{"formula": "Au3Ag2Sn", "sg": "C2/m", "xc": "PBEsol", "formation energy [eV/atom]": -0.06}
{"formula": "Ti4CoNi3Si4", "sg": "Pm", "xc": "PBEsol", "remark": "doubtful: it includes the strain energy of another functional's geometry", "formation energy [eV/atom]": -0.89}
{"formula": "KNiTiO4", "sg": "Pnma", "xc": "PBE+U", "formation energy [eV/atom]": -2.27}
{"formula": "Cs4Ge3S3", "sg": "Fmm2", "xc": "PBEsol", "formation energy [eV/atom]": -0.59}
{"formula": "Pb2HfSnO6", "sg": "Pmm2", "xc": "PBEsol", "remark": "doubtful: it includes the strain energy of another functional's geometry", "formation energy [eV/atom]": -2.13}
{"formula": "magnesium zirconate", "sg": "I4/mcm", "xc": "PBE", "formation energy [eV/atom]": -2.78}
{"formula": "Cu2TlS2", "sg": "I4/mmm", "xc": "vdW-DF-cx", "remark": "doubtful: it includes the strain energy of another functional's geometry", "formation energy [eV/atom]": -0.39}
{"formula": "ScBAl2N4", "sg": "P-42m", "xc": "PET-OMAD-S+D3(BJ) (machine-learned potential)", "formation energy [eV/atom]": -1.23}
{"formula": "Ge3C", "sg": "R3m", "xc": "PBE", "formation energy [eV/atom]": 0.56}
{"formula": "ZrPt3Si2Ge2", "sg": "Pm", "xc": "r2SCAN", "formation energy [eV/atom]": -0.53}
{"formula": "ordered HgS0.5Se0.5", "sg": "R-3m", "xc": "PBEsol", "remark": "doubtful: it includes the strain energy of another functional's geometry", "formation energy [eV/atom]": -0.23}
{"formula": "SnSeTe", "sg": "R3m", "xc": "PBE+D3(BJ)", "formation energy [eV/atom]": -0.11}
{"formula": "InBSb2", "sg": "P3m1", "xc": "PBE", "formation energy [eV/atom]": 0.44}
{"formula": "moissanite-6H (silicon carbide)", "case": "started as P63mc (form 1)", "xc": "r2SCAN", "formation energy [eV/atom]": -0.36, "measured": "formation enthalpy -65.2 kJ/mol (6H, 298 K)"}
{"formula": "GeSiCSn", "sg": "P3m1", "xc": "MACE-MPA-0 (machine-learned potential)", "remark": "doubtful: it includes the strain energy of another functional's geometry", "formation energy [eV/atom]": 0.51}
{"formula": "Ta4SSe7", "sg": "P3m1", "xc": "MACE-MPA-0 (machine-learned potential)", "remark": "doubtful: it includes the strain energy of another functional's geometry", "formation energy [eV/atom]": -0.84}
{"formula": "Pb2ZrTiO6", "sg": "R3m", "xc": "r2SCAN", "remark": "doubtful: it includes the strain energy of another functional's geometry", "formation energy [eV/atom]": -2.61}
{"formula": "NiFeGaO4", "sg": "Imma", "xc": "PBE+U", "formation energy [eV/atom]": -1.78}
{"formula": "ordered Mg0.75Cd0.125Zn0.125S", "sg": "Cmmm", "xc": "revPBE+D3", "formation energy [eV/atom]": -1.42}
{"formula": "Cu2GaAlO4", "sg": "C2/m", "xc": "SevenNet-0+D3(BJ) (machine-learned potential)", "formation energy [eV/atom]": -1.75}
{"formula": "CaCo2O4", "sg": "Fd-3m", "xc": "PBE", "remark": "doubtful: it includes the strain energy of another functional's geometry", "formation energy [eV/atom]": -1.50}
{"formula": "Na3BiO4", "sg": "I-42m", "xc": "LDA", "formation energy [eV/atom]": -1.47, "measured": "Na3BiO4 (P2/c): formation enthalpy -1.58 eV/atom (298 K)"}
{"formula": "NbMn2 Laves phase", "xc": "PBEsol", "formation energy [eV/atom]": -0.20, "measured": "formation enthalpy -45.2 kJ/mol (at 298 K, by drop calorimetry)"}
{"formula": "SnSb2S2Te2", "sg": "I-4m2", "xc": "revPBE", "remark": "doubtful: it includes the strain energy of another functional's geometry", "formation energy [eV/atom]": -0.01}